Simulation summary

TiNbCr₄ (space group #216) was studied in r2SCAN (remark: without LO-TO splitting), where its top zone-centre optical mode equals 416 1/cm. Within HSE06, Sb3GaP4 (space group P3m1) (remark: without LO-TO splitting) is found to have a top zone-centre optical mode of 433 1/cm. Within PBEsol, Cd₄SSe₃ (space group #6) (+1.6% biaxial strain in the (001) plane, other dimensions held) (remark: without LO-TO splitting) is found to have a top zone-centre optical mode of 250 1/cm. Within r2SCAN, RbCl₂ (space group #139) (remark: without LO-TO splitting) is found to have a top zone-centre optical mode of 356 1/cm. Within r2SCAN, LaPbSbO₆ (space group #149) (remark: without LO-TO splitting) is found to have a top zone-centre optical mode of 658 1/cm. Within PBEsol, delafossite copper(I) aluminate (space group #166) (+3% biaxial strain in the (10-10) plane) (remark: without LO-TO splitting) is found to have a top zone-centre optical mode of 690 1/cm. Experiment gives unstrained CuAlO2 (rhombohedral delafossite, R-3m) a highest zone-centre phonon of 767.2 cm⁻¹ (Raman spectroscopy). NaTlS (space group #129) was studied in rev-vdW-DF2 (remark: without LO-TO splitting), where its top zone-centre optical mode equals 214 1/cm. TaZnGaSi (space group #119) was studied in MACE-MPA-0 (machine-learned potential) (remark: without LO-TO splitting), where its top zone-centre optical mode equals 322 1/cm. Ba3ZnO (space group Pm-3m) (on the lattice of Ca3ZnO) was studied in r2SCAN (remark: without LO-TO splitting), where its top zone-centre optical mode equals 368 1/cm. Within PBEsol, Cd3Zn2Se2Te3 (space group R3m) (-0.75% biaxial strain in the (0001) plane) (remark: without LO-TO splitting) is found to have a top zone-centre optical mode of 219 1/cm. Within PET-MAD-S 1.6 (machine-learned potential), InGa2B2Sb5 (space group R3m) (remark: without LO-TO splitting) is found to have a top zone-centre optical mode of 544 1/cm. Within r2SCAN+D3(BJ), AcScWO₆ (space group #149) (remark: without LO-TO splitting) is found to have a top zone-centre optical mode of 803 1/cm. K2PtAs2 (space group Cmcm) (on the lattice of K2PtP2) was studied in r2SCAN (remark: without LO-TO splitting), where its top zone-centre optical mode equals 292 1/cm. HfZrTiS6 (space group Cm) was studied in PET-OMAD-S+D3(BJ) (machine-learned potential) (remark: without LO-TO splitting), where its top zone-centre optical mode equals 354 1/cm. B₇P₂Bi₃Sb₂ (space group #160) (at 2.5 GPa) was studied in PBEsol (remark: without LO-TO splitting), where its top zone-centre optical mode equals 763 1/cm. Within PBEsol, Ba₂ZnF₆ (space group #164) (remark: without LO-TO splitting) is found to have a top zone-centre optical mode of 445 1/cm. Within r2SCAN, NaLuO₂ (space group #194) (remark: without LO-TO splitting) is found to have a top zone-centre optical mode of 519 1/cm. Within r2SCAN, zinc-blende magnesium telluride (remark: without LO-TO splitting) is found to have a top zone-centre optical mode of 238 1/cm. Experimentally, MgTe (phase not stated) has a zone-centre TO phonon of 235 cm⁻¹ (300 K, Raman spectroscopy). Rh2PtGa (space group P4/mmm) was studied in r2SCAN (remark: without LO-TO splitting), where its top zone-centre optical mode equals 222 1/cm. LaY₄Cu (space group #123) was studied in SevenNet-0 (machine-learned potential) (remark: without LO-TO splitting), where its top zone-centre optical mode equals 137 1/cm. CuCd (space group #62) (on the lattice of PdCd) was studied in HSE06 (remark: without LO-TO splitting), where its top zone-centre optical mode equals 150 1/cm. Within r2SCAN, CsAuCdSe2 (space group Cmme) (-0.75% biaxial strain in the (001) plane) (remark: without LO-TO splitting) is found to have a top zone-centre optical mode of 228 1/cm. Within LDA, RbMgBi (space group #129) (-2.25% biaxial strain in the (110) plane) (remark: without LO-TO splitting) is found to have a top zone-centre optical mode of 252 1/cm. Within PBEsol, Sc₃MnIn₂ (space group #123) (remark: without LO-TO splitting) is found to have a top zone-centre optical mode of 256 1/cm.